Computed values

When V3Ag2 in I4/mmm, #139 is calculated with HISS, the atomic volume is 14.9 Å3/atom. When chalcopyrite CuInSe2 in I-42d is calculated with GAM, the atomic volume is 27.1 Å3/atom. Experimentally, CuInSe2 (I-42d) has a volume of 24.26 Å³/atom (diffraction). We ran EAM (force field) on Fe2Co5Ni in I4/mmm, #139 (ε_[001] = -2%, uniaxial) and found that its atomic volume is 11.2 Å3/atom. We ran hybrid DFT (HSE06) on ZnCrSi4O10 in P4/ncc, #130 and found that its atomic volume is 12.1 Å3/atom. When simple cubic Sn is calculated with vdW-DF3-opt2, the atomic volume is 29.0 Å3/atom. In experiments on Sn (I41/amd), the volume is 27.05 Å³/atom (diffraction). We ran DFT (PBEsol) on MnCo5Zn6 in Cmmm, #65 and found that its atomic volume is 11.6 Å3/atom. We ran vdW-DF on BaCa2Al2Ga2 in R-3m and found that its atomic volume is 28.9 Å3/atom. When TiNb2Ir4Al in R-3m, #166 is calculated with DFT (r2SCAN), the atomic volume is 15.4 Å3/atom.